Computed values

ReMnBa₂Sb₄ (space group I-4m2)
functional: DFT (PBE)
net moment: 0.3 μB per atom

MnTa₃S₆ (space group P6₃/mcm)
functional: DFT-LDA
energy of formation: -1.3 eV per atom

ordered Sc₀.₅In₀.₅N (space group R-3m)
functional: DFT (PBE)
energy of formation: -0.8 eV per atom

GaScAu₂S₄ (space group P-3m1)
functional: r2SCAN+D3(BJ)
lowest optical phonon at the zone centre (negative if imaginary): 20.43 cm⁻¹

InCa₃ (space group Fm-3m)
functional: r2SCAN meta-GGA
volume: 33 Å³ per atom

NaMgF3 (space group Pm-3m)
functional: DFT (PBEsol)
volume: 12 Å³ per atom
experiment: NaMgF3 (Pnma): volume = 11.27 Å³/atom (275 K, diffraction)

IrMoSi (space group F-43m)
functional: r2SCAN meta-GGA
density of states within about 0.2 eV of the Fermi level: 0.737 states/eV per atom

Co₂Nb (space group Fd-3m), on the lattice of MoCo2
functional: DFT (PBEsol)
lowest optical phonon at the zone centre (negative if imaginary): -80.25 cm⁻¹

2H-GaCuO₂, +1.6% biaxial strain in the (0001) plane, other dimensions held
functional: MACE-MPA-0+D3(BJ) (machine-learned potential)
remark: without LO-TO splitting
top optical phonon: 665 cm⁻¹
experiment: unstrained GaCuO2 (rhombohedral delafossite, R-3m): highest zone-centre phonon = 729 cm⁻¹ (Raman spectroscopy)

SnSi₅ (space group P3m1)
functional: revTPSS
energy of formation: 0.1 eV per atom

CdMg₂PCl₃ (space group P4/mmm)
functional: DFT (PBE)
density: 3.228 g/cm³
mean distance to the nearest neighbour: 2.619 Å
lattice constant a: 5.429 Å
lattice constant c: 5.207 Å
mean distance from the P site to its 6 nearest neighbours: 2.678 Å

ordered PtGe₀.₁₂₅Si₀.₈₇₅ (space group Pm), -1.5% biaxial strain in the (100) plane
functional: DFT (PBEsol)
lattice constant a: 5.699 Å
lattice constant b: 7.130 Å
lattice constant c: 5.845 Å
density: 12.79 g/cm³
mean distance to the nearest neighbour: 2.423 Å
shortest distance from Pt to its first shell of neighbours: 2.408 Å

Ga₂Ca (space group P6₃/mmc)
functional: DFT-LDA
density of states within about 0.4 eV of the Fermi level: 0.135 states/eV per atom

corderoite (Hg₃S₂Cl₂)
functional: r2SCAN meta-GGA
calculated band gap: 2.4 eV
experiment: band gap = 2.56 eV (indirect)

NbTaAg₂O₆ (space group R3), +3.6% biaxial strain in the (0001) plane
functional: DFT (PBEsol)
remark: doubtful
hole mass (harmonic mean over directions): 2.862 m_e

SrCuNiAs2 (space group I-4m2), +0.75% biaxial strain in the (110) plane
functional: DFT (PBEsol)
volume: 18 Å³ per atom

BiFeO3 (space group R3c), +0.5% biaxial strain in the (0001) plane
functional: PET-OMat-S (machine-learned potential)
remark: not the ground state
volume: 13 Å³ per atom
experiment: unstrained BiFeO3 (R3c): volume = 12.47 Å³/atom (295 K, diffraction)

ordered Ga₀.₅Al₁.₅O₃ (space group R3), -1% uniaxial strain along [0001]
functional: AM05
remark: doubtful: it includes the strain energy of another functional's geometry
energy relative to the unstrained cell: -1.072 meV/atom

AgCoRhNb (space group Pmmm), +3% biaxial strain in the (001) plane
functional: r2SCAN meta-GGA
density of states within about 0.2 eV of the Fermi level: 0.286 states/eV per atom
mean Fermi velocity: 3.784 10⁵ m/s
mean in-plane stress, positive in tension: 8.495 GPa

MnS (space group Cmc21), +4.5% shear strain between [100] and [010]
functional: DFT (PBEsol)
net moment: 0.0 μB per atom

AgSe (space group Fm-3m)
functional: DFT (PBEsol)
remark: doubtful: it includes the strain energy of another functional's geometry
energy of formation: 0.0 eV per atom

TiGe (space group P6₃/mmc)
functional: RPBE
density of states within about 0.2 eV of the Fermi level: 0.299 states/eV per atom

SnO, two-dimensional crystal, +2% biaxial strain in its plane
functional: DFT (PBEsol)
calculated smallest direct gap: 2.795 eV

BN (space group Fmm2)
functional: DFT-LDA
remark: without LO-TO splitting
top optical phonon: 1387 cm⁻¹
experiment: BN (hexagonal, AA' stacking, P63/mmc): highest zone-centre phonon = 1366 cm⁻¹ (Raman spectroscopy)

In₂Sc₂YN₅ (space group R-3m)
functional: PET-OMat-S (machine-learned potential)
volume: 13 Å³ per atom

ZnHfF6 (space group Fm-3m)
functional: DFT-LDA
mean electron mass: 0.55 electron masses

Cd₅S₂SeTe₂ (space group R3m), -2% biaxial strain in the (0001) plane
functional: DFT (PBEsol)
lattice constant a: 4.257 Å
lattice constant c: 54.31 Å
density: 5.613 g/cm³
mean distance to the nearest neighbour: 2.612 Å
shortest distance from Cd to its first shell of neighbours: 2.522 Å
longest distance from Cd to its first shell of neighbours: 2.807 Å

ordered W₀.₅Mo₀.₅ (space group Cmme), -1.5% biaxial strain in the (001) plane
functional: EAM (force field)
volume: 16 Å³ per atom

GaB₂P₃ (space group I-4m2)
functional: DFT (PBE)
volume: 14 Å³ per atom

Al4TeSe2S, sheet
functional: DFT-LDA
mean electron mass: 0.39 electron masses

La₄Sb₃ (space group I-43d)
functional: PW91
remark: doubtful
density of states within about 0.4 eV of the Fermi level: 0.892 states/eV per atom

V₂O₅ (space group Pbam)
functional: DFT (PBE)
remark: doubtful: it includes the strain energy of another functional's geometry
energy of formation: -2.3 eV per atom
experiment: V2O5 (Pmmn): formation enthalpy = -370.6 kcal/mol (298.15 K)